Computed values

PBEsol predicts that ZnNaLi2F6 (Fm-3m) has a formation energy from the elements of -2.1 eV per atom.
rSCAN gives SnHf2N (R-3m) (remark: doubtful: it includes the strain energy of another functional's geometry) a formation energy from the elements of -1.1 eV per atom.
PET-OMat-S (machine-learned potential) gives ordered HgS0.4Se0.6 (I-4m2) a formation energy from the elements of -0.2 eV per atom.
HSE06 predicts that MnGe4 (Im-3m) (remark: doubtful) has a formation energy from the elements of 0.3 eV per atom.
TPSS gives BaLa3Pd (Pm-3m) a formation energy from the elements of -0.1 eV per atom.
HSE06 predicts that Ti6AgTe2 (P-62m) has a formation energy from the elements of -0.3 eV per atom.
SCAN+rVV10 gives Ga2Au2HfLa (P-6m2) a formation energy from the elements of -0.9 eV per atom.
HSE06 gives Al5Zr4B3 (P-6m2) a formation energy from the elements of -0.4 eV per atom.
r²SCAN gives LiScPtSn (F-43m) a formation energy from the elements of -1.0 eV per atom.
vdW-DF-cx predicts that ZnNiRhSc (F-43m) has a formation energy from the elements of -0.6 eV per atom.
PET-OMat-S (machine-learned potential) gives Hf2V2CN3 (Cmmm) a formation energy from the elements of -1.2 eV per atom.
PBEsol gives Sc3RhIn3Si2 (P-62m) a formation energy from the elements of -0.6 eV per atom.
MS-PBEl predicts that ordered Hf0.5Ti0.5O2 (I-4m2) has a formation energy from the elements of -3.3 eV per atom. When HfTiO4 (orthorhombic alpha-PbO2 type, disordered, Pbcn) is measured, the formation enthalpy is -2034 kJ/mol, or -3.513 eV/atom (powder, 298 K, oxide-melt solution calorimetry with tabulated oxide enthalpies).
vdW-DF3-opt1 predicts that Ti2NAs (R3m) has a formation energy from the elements of -1.4 eV per atom.
PBEsol gives Zn4PbSe5 (Imm2) a formation energy from the elements of -0.6 eV per atom.
PBEsol gives Al3Ga5Sb4As4 (Amm2) a formation energy from the elements of -0.2 eV per atom.